{"compound": "Al₃Pt₂", "space_group": "No. 164", "system": "at 8 GPa", "method": "DFT-PBE", "volume per atom [Å³ per atom]": 15.5}
{"compound": "fluorite MgF₂", "system": "-3% uniaxial strain along [110]", "method": "rSCAN", "volume per atom [Å³ per atom]": 9.7, "lab value": "unstrained MgF2 (P42/mnm): volume = 10.73 Å³/atom (diffraction)"}
{"compound": "Ga₃In₃N₄As₂", "space_group": "No. 8", "system": "+2% biaxial strain in the (001) plane", "method": "PET-OMat-S (machine-learned potential)", "volume per atom [Å³ per atom]": 18.0}
{"compound": "α-AlAsO₄", "system": "-1.6% uniaxial strain along [0001]", "method": "DFT-PBE", "volume per atom [Å³ per atom]": 14.5, "lab value": "unstrained AlAsO4 (P3121): volume = 13.63 Å³/atom (293 K, diffraction)"}
{"compound": "Cs2LiInCl4", "space_group": "P4mm", "method": "DFT-PBEsol", "volume per atom [Å³ per atom]": 34.1}
{"compound": "hexagonal close-packed Mg", "system": "+1.5% uniaxial strain along [11-20]", "method": "DFT-PBEsol", "volume per atom [Å³ per atom]": 22.5, "lab value": "unstrained Mg (P63/mmc): volume = 23.79 Å³/atom (diffraction)"}
{"compound": "Pb₂O₃", "space_group": "No. 63", "system": "+2% uniaxial strain along [100]", "method": "PET-MAD-S 1.6 (machine-learned potential)", "volume per atom [Å³ per atom]": 15.5, "lab value": "unstrained Pb2O3 (P21/c): volume = 15.28 Å³/atom (diffraction)"}
{"compound": "IrCaSi₃", "space_group": "No. 107", "method": "DFT-PBEsol", "volume per atom [Å³ per atom]": 17.1}
{"compound": "SnSi₂Ge₃", "space_group": "No. 9", "method": "DFT-PBEsol", "volume per atom [Å³ per atom]": 23.4}
{"compound": "Al₂CuCo₂", "space_group": "No. 156", "method": "DFT-PBE", "volume per atom [Å³ per atom]": 13.3}
{"compound": "TiHfGe₂Si₂", "space_group": "No. 22", "system": "+0.8% biaxial strain in the (010) plane", "method": "CHGNet 0.3.0 (machine-learned potential)", "volume per atom [Å³ per atom]": 16.6}
{"compound": "TaScBa₂O₆", "space_group": "No. 123", "system": "+0.5% uniaxial strain along [100]", "method": "rSCAN", "volume per atom [Å³ per atom]": 14.0}
{"compound": "MoTiHf₂Si₄", "space_group": "No. 6", "system": "-2% biaxial strain in the (001) plane", "method": "DFT-PBE", "volume per atom [Å³ per atom]": 15.6}
{"compound": "AlBiAsSb", "space_group": "No. 160", "method": "MACE-MPA-0 (machine-learned potential)", "volume per atom [Å³ per atom]": 25.9}
{"compound": "SnGe", "space_group": "No. 186", "method": "DFT (LDA)", "volume per atom [Å³ per atom]": 27.7}
{"compound": "W2PtAl5", "space_group": "P4/mmm", "method": "DFT-r2SCAN", "volume per atom [Å³ per atom]": 15.0}